DFT results

| Formula | Space group | System | experimental value | Functional | Remark | Work function [eV] |
|---|---|---|---|---|---|---|
| PtFe | - | (110) film, about 8 Å thick, with Ru for the outermost Fe | - | LDA | - | 5.56 |
| SiO2 | - | (110) film, about 9 Å thick, with S for the outermost O | - | PBEsol | - | 4.04 |
| cubic titanium hydride | - | (111) facet, 12.8 Å film | - | PBE | - | 4.14 |
| 2H-TaS2 | P63/mmc | sheet, 3 layers | TaS2 (P63/mmc): work function = 5.6 eV | r2SCAN | - | 6.09 |
| HfZrVSe₆ | - | sheet | - | PBE | - | 5.51 |
| trigonal InAuNiSn | P3m1, trigonal | (11-20) facet, 8.4 Å film | - | vdW-DF2 | - | 4.38 |
| 1T-vanadium ditelluride | - | sheet, 1 layer | VTe2 (P-3m1): work function = 4.7 eV (film, 1 layer, (001) face, 300 K, synchrotron photoemission) | LDA | - | 4.79 |
| trigonal PdCo₂ | P-3m1, trigonal | (10-10) facet, 9.1 Å film | - | PBE | - | 4.65 |
| rhombohedral Mg₂Sn₂As₃ | R3m, rhombohedral | (11-20) facet, 6.1 Å film | - | PBE | - | 4.26 |
| tetragonal Co₂ZrSi₂ | I4/mmm, tetragonal | (100) facet, 7.4 Å film | - | PBEsol | - | 4.60 |
| orthorhombic TiVO₄ | Cmmm, orthorhombic | (100) facet, 9.8 Å film | - | AM05 | - | 5.82 |
| RuIr5 | C2/m | (100) surface, 4.4 Å film | - | LDA | - | 5.69 |
| epsilon-Ti2N | P42/mnm | (001) surface, 4.5 Å film | - | rVV10 | - | 3.78 |
| monoclinic Mo₂CoS₄ | C2/m, monoclinic | (001) facet, 5.4 Å film | - | PBE | - | 5.07 |
| Ni2AuAg | C2/m | (010) surface, 4.2 Å film | - | PBE | - | 4.66 |
| Bi₂Sb₂SeTe₅ | - | neutral Te vacancy (site 3 of 5) in a sheet, 20-atom cell | - | RPBE | doubtful | 4.24 |